First-principles data

Compound; Space group; Case; Functional; Remark; Result; experiment
InTaO4; Pnc2; Hg substituting for In, 1 in 4; HSE06; -; "lattice constant a 5.338 Å; lattice constant b 4.791 Å; lattice constant c 5.747 Å; mean distance from the doped site to its 6 nearest neighbours 2.239 Å; change in volume per atom 1.452 %"; -
Pt5SnSb; P4/mmm; Cd_Sb center, 1 of 4 replaced; r2SCAN; -; "lattice constant a 4.029 Å; lattice constant c 7.568 Å; mean distance from the doped site to its 8 nearest neighbours 2.722 Å; change in volume per atom -0.228 %"; -
ZrS2; P63mc; Y_Zr center, 1 of 8 replaced; r2SCAN+D3(BJ); -; "lattice constant a 3.711 Å; lattice constant c 11.66 Å; mean distance from the doped site to its 6 nearest neighbours 2.678 Å; change in volume per atom 0.614 %"; -
IrAlF6; R-3; Rh substituting for Ir, 1 in 4; r2SCAN; -; "lattice constant a 4.869 Å; lattice constant c 13.15 Å; mean distance from the doped site to its 6 nearest neighbours 1.986 Å; change in volume per atom -0.385 %"; -
full-Heusler Co2FeAl; -; Mn_Co center, 1 of 16 replaced; r2SCAN; -; "lattice constant a 5.687 Å; mean distance from the doped site to its 8 nearest neighbours 2.523 Å; change in volume per atom 1.499 %"; -
NiSi; Pmmn; -; r2SCAN; -; "lattice constant a 2.957 Å; lattice constant b 3.277 Å; lattice constant c 4.670 Å; density 6.368 g/cm³; mean distance to the nearest neighbour 2.334 Å; mean distance from Ni to its 10 nearest neighbours 2.476 Å"; "a = 3.021 Å (synchrotron powder XRD, on the paper's own axes); NiSi (B31 (MnP type), Pnma): density 5.86 g/cm³"
ordered GaP0.75Sb0.25; Amm2; Ge_P center (site 1 of 2), x_Ge = 8.33%; r2SCAN; -; "lattice constant a 3.944 Å; lattice constant b 8.007 Å; lattice constant c 11.35 Å; mean distance from the doped site to its 4 nearest neighbours 2.418 Å; change in volume per atom 0.595 %"; -
Zr2PS2; R-3m; C_S center, 1 of 14 replaced; r2SCAN+D3(BJ); -; "lattice constant a 3.676 Å; lattice constant c 26.67 Å; mean distance from the doped site to its 3 nearest neighbours 2.091 Å; change in volume per atom 0.033 %"; -
GeSiO4; Pmmm; Cl substituting for O (next to 3 Ge), 1 in 32; r2SCAN; -; "lattice constant a 2.742 Å; lattice constant b 6.129 Å; lattice constant c 6.656 Å; mean distance from the doped site to its 3 nearest neighbours 2.266 Å; change in volume per atom 8.994 %"; -
L10 NiCu; -; Co_Ni center, 1 of 16 replaced; r2SCAN; -; "lattice constant a 2.479 Å; lattice constant c 3.567 Å; mean distance from the doped site to its 12 nearest neighbours 2.500 Å; change in volume per atom 0.607 %"; -
TaMo3S7Se; P3m1; -; r2SCAN+D3(BJ); -; "lattice constant a 3.224 Å; lattice constant c 24.77 Å"; -
LiScAuAl; F-43m; -; r2SCAN; -; lattice constant a 6.401 Å; -
GeSi7; R-3m; B substituting for Si (next to 6 Si), 1 in 28; r2SCAN; -; "lattice constant a 4.891 Å; lattice constant c 24.42 Å; mean distance from the doped site to its 6 nearest neighbours 2.205 Å; change in volume per atom -2.221 %"; -
ordered HgS0.75Te0.25; Pm; -; r2SCAN; -; "lattice constant a 7.053 Å; lattice constant b 4.302 Å; lattice constant c 7.450 Å; density 7.539 g/cm³; mean distance to the nearest neighbour 2.594 Å; mean distance from Te to its 4 nearest neighbours 2.795 Å"; -
triclinic BiTaO4; -; Mg_Bi center (site 1 of 2), 1 of 4 replaced; HSE06; -; "lattice constant a 5.384 Å; lattice constant b 7.674 Å; lattice constant c 7.618 Å; mean distance from the doped site to its 7 nearest neighbours 2.347 Å; change in volume per atom -5.784 %"; -
NiPt; -; (001) thin film, ~8 Å thick; PBEsol; -; "lattice constant a 3.687 Å; lattice constant b 3.687 Å; mean distance to the nearest neighbour 2.570 Å; height between the outermost atoms 5.660 Å"; -
Ag2Cu3Al8; Cmmm; Pt_Ag center, 1 of 4 replaced; r2SCAN; -; "lattice constant a 8.279 Å; lattice constant b 12.10 Å; lattice constant c 4.142 Å; mean distance from the doped site to its 8 nearest neighbours 2.540 Å; change in volume per atom -0.802 %"; -
Heusler ScPd2Sn; Fm-3m; Ta_Sc center, 1 of 8 replaced; r2SCAN; -; "lattice constant a 6.539 Å; mean distance from the doped site to its 8 nearest neighbours 2.714 Å; change in volume per atom -0.029 %"; -
ReI3; P21/m; -; r2SCAN+rVV10; -; "lattice constant a 8.829 Å; lattice constant b 11.37 Å; lattice constant c 9.309 Å; β of the conventional cell 109.7 °"; a = 9.234, b = 11.309, c = 8.799 Å (single crystal, single-crystal X-ray diffraction, on the paper's own axes)
Mn2GeI6; P-31m; -; r2SCAN+rVV10; not the ground state; "lattice constant a 7.208 Å; lattice constant c 6.838 Å"; -
Ag2ZnSnS2Te2; Fmm2; Pb_Sn center, 1 of 4 replaced; r2SCAN; -; "lattice constant a 7.996 Å; lattice constant b 8.675 Å; lattice constant c 12.62 Å; mean distance from the doped site to its 4 nearest neighbours 2.837 Å; change in volume per atom 0.288 %"; -
La2Ta2O5Se2; I4/mmm; -; r2SCAN; -; "lattice constant a 4.083 Å; lattice constant c 23.41 Å; density 7.466 g/cm³; mean distance to the nearest neighbour 2.244 Å; shortest distance between two atoms 1.884 Å"; -
Mg3Pt3Al2; P63/mcm; In_Al center, 1 of 8 replaced; r2SCAN; -; "lattice constant a 7.644 Å; lattice constant c 5.295 Å; mean distance from the doped site to its 8 nearest neighbours 2.767 Å; change in volume per atom 1.798 %"; -
Ga3Al3P4Sb2; Cm; -; r2SCAN; -; "lattice constant a 13.33 Å; lattice constant b 4.021 Å; lattice constant c 11.38 Å"; -